DFT results

Q: What does DFT (LDA) give for Ga₄TeSe₂S [Cm] (+2.4% biaxial strain in (001), no Poisson relaxation)?
A: The energy relative to the unstrained cell is 7.530 meV/atom and the mean in-plane stress, positive in tension is 2.317 GPa.

Experiment gives Fe (Im-3m) a longitudinal speed of sound of 5.95 km/s (polycrystal, 295 K), a transverse speed of sound of 3224 m/s (293 K) and a Debye temperature of 467 K (bulk Fe, approximate value). Experiment gives Fe (α, Im-3m) a Poisson's ratio of 0.28 (293 K).
Task: estimate the SCAN result for elemental iron [Fm-3m] (remark: doubtful).
Answer: elastic constant C44 285.8 GPa, Poisson's ratio (Hill average) 0.264, longitudinal speed of sound in a polycrystal 7.986 km/s, transverse speed of sound in a polycrystal 4.520 km/s and elastic Debye temperature 699.2 K

Task: estimate the r²SCAN+rVV10 result for Mg₃SSeTe [P3m1] (uniaxially strained by +1% along [11-20]).
Answer: hole mass (harmonic mean over directions) 0.509 m_e

Task: estimate the SevenNet-0 (machine-learned potential) result for tin(II) sulfide [Pnma] (-2.4% biaxial strain in (010), no Poisson relaxation).
Answer: energy relative to the unstrained cell 4.575 meV/atom and mean in-plane stress, positive in tension -1.338 GPa

Task: estimate the PBEsol+U result for TaLi₂SbO₆ [R3] (remark: doubtful).
Answer: hole mass (harmonic mean over directions) 1.797 m_e

Q: What does MACE-MPA-0 (machine-learned potential) give for Bi₂Co₃Cr₃ [P-6m2]?
A: The energy of formation is 0.4 eV/atom.

Q: What does DFT-PBE give for an ultrathin sheet of vanadium(IV) selenide (with the lattice vectors of VS₂)?
A: The work function is 5.3 eV.

Task: estimate the DFT-r2SCAN result for Ge₂Si [Fm-3m].
Answer: volume 19 Å³/atom

Q: What does rigid-ion Morse (force field) give for SnZrBa₂O₆ [P4/mmm] (at 8 GPa, starting from the Amm2 structure)?
A: The volume is 14 Å³/atom.

Experimentally, TaN (hexagonal) has a formation enthalpy of -251 kJ/mol (298 K).
Task: estimate the DFT-r2SCAN result for theta-tantalum mononitride [P-6m2].
Answer: energy of formation -1.3 eV/atom

Q: What does rigid-ion Morse (force field) give for SnZrSr₂O₆ [I4/m]?
A: The volume is 14 Å³/atom.

Task: estimate the DFT-PBEsol result for H₂CoO₂ [Cm].
Answer: density of states within about 0.2 eV of the Fermi level 0.507 states/eV per atom, spin polarisation near the Fermi level -82.44 % and largest spin moment on one atom 2.587 μB

Q: What does DFT-r2SCAN give for GaAlCu₂Co₂As₂ [Pm] (-1.2% (100) biaxial strain)?
A: The density of states within about 0.2 eV of the Fermi level is 0.386 states/eV per atom.

Task: estimate the PBE+D3(BJ) result for InAgCl₄ [C2/m] (+1.5% (100) biaxial strain).
Answer: lowest optical phonon at the zone centre (negative if imaginary) 30.96 cm⁻¹, mean electronic relative permittivity 3.583 and long-wavelength refractive index (mean over directions) 1.893

Task: estimate the DFT-PBE result for W₅ZrN₆ [P-31m] (uniaxially strained by +1% along [1-100]).
Answer: lattice constant a 5.032 Å, lattice constant c 5.812 Å, density 14.36 g/cm³, mean distance to the nearest neighbour 2.196 Å, shortest distance from W to its first shell of neighbours 2.179 Å and longest distance from W to its first shell of neighbours 2.231 Å

Task: estimate the DFT-PBEsol result for hafnium germanate [P-42₁m] (+1.2% (001) biaxial strain).
Answer: mean electron mass 0.40 m_e

Q: What does DFT (LDA) give for Sn₃ZnO₄ [P4mm]?
A: The mean electron mass is 0.57 m_e.

Experiment gives Pt (Fm-3m) a bulk modulus of 275.3 GPa.
Q: What does MS2 give for platinum?
A: The bulk modulus is 299 GPa.

Task: estimate the GFN1-xTB (tight binding) result for AlGa₃As₄ [I-42m] (+1% (100) biaxial strain).
Answer: energy relative to the unstrained cell 1.149 meV/atom and mean in-plane stress, positive in tension 0.747 GPa

Q: What does DFT (LDA) give for NiZrSi₂ [Pmn2₁] (uniaxially strained by -1.5% along [001])?
A: The calculated band gap is 0.0 eV.

Task: estimate the DFT-PBEsol result for Si₅GeN₈ [Pm].
Answer: lattice constant a 7.700 Å, lattice constant b 2.948 Å, lattice constant c 7.729 Å, density 3.545 g/cm³, mean distance to the nearest neighbour 1.747 Å and β of the conventional cell 119.8 °

Task: estimate the PBEsol+D3 result for Al₄P₂AsSb [R3m] (remark: doubtful: the gap is so narrow that the bands may be inverted).
Answer: mean electron mass 0.32 m_e

Task: estimate the PET-OMat-S (machine-learned potential) result for TiGe₃ [Pm-3n].
Answer: volume 17 Å³/atom

Task: estimate the PET-OMat-S (machine-learned potential) result for Ga5Al5C6N2 [P3m1].
Answer: lowest optical phonon at the zone centre (negative if imaginary) 58.99 cm⁻¹

Q: What does vdW-DF-cx give for corundum-type gallia (uniaxially strained by -1.2% along [11-20]) (remark: doubtful)?
A: The hole mass (harmonic mean over directions) is 1.317 m_e.

Q: What does DFT-PBEsol give for Mo6PbS8 [R-3] (+3% biaxial strain in the (0001) plane)?
A: The strain normal to the (0001) plane is -1.269 %.

Task: estimate the DFT-r2SCAN result for Ga₃N₂P [Imm2] (remark: doubtful: it includes the strain energy of another functional's geometry).
Answer: energy of formation -0.4 eV/atom

Q: What does DFT-PBE give for ZnMg₅O₆ [P2/m] (-3.6% [001] uniaxial strain, lateral dimensions fixed)?
A: The energy relative to the unstrained cell is 13.71 meV/atom and the uniaxial stress, positive in tension is -12.41 GPa.

Q: What does DFT (LDA) give for Pt₂ZrSe₆ [P-3m1] (remark: doubtful: it includes the strain energy of another functional's geometry)?
A: The energy of formation is -0.7 eV/atom.

Q: What does PET-OMat-S (machine-learned potential) give for CrWNb₂N₄ [Amm2]?
A: The lowest optical phonon at the zone centre (negative if imaginary) is 116.4 cm⁻¹.

In the lab, ZnGdCsTe3 (Cmcm) shows a volume of 35.98 Å³/atom (153 K, diffraction).
Q: What does PBE+U give for ZnGdCsTe₃ [P2₁/m]?
A: The volume is 38 Å³/atom.

Task: estimate the DFT-PBEsol result for Pb2LaNbO6 [Pmm2] (-1% uniaxial strain along [001]).
Answer: longest distance from Pb to its first shell of neighbours 2.784 Å and mean transverse strain 0.221 %